Simulation summary

AgAuN₄Te₂ in No. 2, under uniaxial strain of +0.75% in the [010] direction by r2SCAN+D3(BJ)-ATM+SOC → volume 26.7 Å³/atom
GaS in R-3m, +0.75% shear strain between [11-20] and [0001] by LDA (remark: without LO-TO splitting) → highest zone-center phonon frequency 368 cm-1; vs experimental value: GaS (3R rhombohedral R-3m): highest zone-centre phonon = 362 cm⁻¹ (film, Raman)
Zn₅Se₃Te₂ in No. 44 by r2SCAN → hole mass (harmonic mean over directions) 0.266 m_e
Sb₄Se₃ in No. 166 by rVV10 → bulk modulus 39 GPa